We ran DD-RSH-CAM on Tl2Cu2SnS4 (Ibam) (on the r2SCAN structure) (remark: without spin–orbit coupling, which may invert its bands) and found that its computed band gap is 1.35 eV. As measured, it has a band gap of 1.4 eV (powder).

We ran QSGW on vacancy-ordered double perovskite Rb2TeBr6 (Fm-3m) (on the r2SCAN+rVV10 structure) and found that its computed band gap is 3.79 eV. Measurements on Rb2TeBr6 (Fm-3m) find an optical gap of 2.0 eV (300 K, diffuse reflectance).

We ran DFT-HSE06 on PbBi<sub>2</sub>S<sub>4</sub> (Pnma, no. 62) (remark: it relaxed far from the starting structure) and found that its computed band gap is 1.55 eV.

When Li<sub>2</sub>SO<sub>4</sub>·H<sub>2</sub>O (P2<sub>1</sub>, no. 4) (r²SCAN-relaxed geometry) is calculated with an optimally tuned hybrid, the computed band gap is 10.26 eV.